When S substituting for Te (next to 2 Pb and 4 Sn) in PbSnSeTe (P2/m) (6.25% S) is calculated with r2SCAN meta-GGA, the calculated E_gap (HOMO-LUMO) is 0.025 eV. When Zr substituting for Y (site 1 of 2) in LaY4In5 (P4/mmm) (1 in 16) is calculated with r2SCAN meta-GGA, the mean density of states in a window of roughly ±0.4 eV centred on EF is 0.584 states/eV per atom. When a (10-10) slab of Ni2YGe (P63/mmc) (3.5 Å thick film) is calculated with r2SCAN meta-GGA, the calculated E_gap is 0.00 eV. We ran r2SCAN+SOC on cadmium on the gold site (site 1 of 3) in AlAu3Y4 (Pmm2) (1 out of 12) and found that its mean density of states in a window of roughly ±0.4 eV centred on EF is 0.747 states/eV per atom. When a (100) slab of ZnPd2LaMg (I-4m2) (8.0 Å thick film) is calculated with HSE06 hybrid DFT, the WF is 3.60 eV. When gold on the cobalt site (next to 10 Co and 2 Cu) in CuCo6 (C2/m) (1 out of 30) is calculated with HSE06 hybrid DFT (remark: doubtful: it includes the strain energy of another functional's geometry), the substitutional energy is 0.60 eV. We ran v2-sregTM on ErSF (P4/nmm) (remark: not the ground state) and found that its net spin moment is 0.99 μ_B/atom. When a (010) slab of In3Pd7 (C2/m) (8.2 Å thick film) is calculated with HSE06 hybrid DFT, the mean density of states in a window of roughly ±0.2 eV centred on EF is 0.292 states/eV per atom. Experimentally, GeSe (Pnma) has a band gap of 1.26 eV (nanostructure, 4 layers, diffuse reflectance). When a 2D sheet of GeSe (R-3m) (3-layer slab) is calculated with r2SCAN+rVV10, the calculated E_gap is 0.51 eV. As measured, undoped Sc2O3 (Ia-3) has a band gap of 6.0 eV (approximate). When Cu substituting for Sc (site 2 of 3) in B-type Sc2O3 (C2/m) (1 in 12) is calculated with MN15 (remark: doubtful), the calculated largest Eg near the Fermi energy is 4.300 eV. We ran HSE06 hybrid DFT on MoGeO4 (I41md) (remark: doubtful: differences from other cells or methods may come from unequal k-meshes, smearings or other settings) and found that its maximum local spin moment is 1.280 μB. We ran r2SCAN meta-GGA on a neutral nitrogen interstitial in FeZrBa2O6 (I4/mmm) (30-atom supercell) and found that its mean density of states in a window of roughly ±0.4 eV centred on EF is 0.122 states/eV per atom, its spin polarization P close to the Fermi level is 71.73 %, its net μ_spin per cell is 13 μB and its maximum local spin moment is 3.841 μB. When a (11-20) slab of Al2SrAs2 (P63/mmc) (4.0 Å thick film) is calculated with r2SCAN meta-GGA, the VBM depth below vacuum is 3.58 eV. When Ga4CoIrSc2 (Amm2) is calculated with HISS, the mean density of states in a window of roughly ±0.2 eV centred on EF is 0.470 states/eV per atom. When a 2D sheet of V2PdS2Se4 (C2/m) (1-layer-thick film) is calculated with PBEsol+DMFT, the max. long-lived d moment (PM state) is 0.107 μB, the largest instantaneous d-shell magnetic moment is 1.776 μB and the quasiparticle mass enhancement 1/Z is 1.138. We ran DFT-LDA on a (10-10) film of Ca3RhIn3Ge2 (about 13 Å thick (on the ordered crystal's own axes), with Y for the outermost Ca) and found that its WF is 3.33 eV.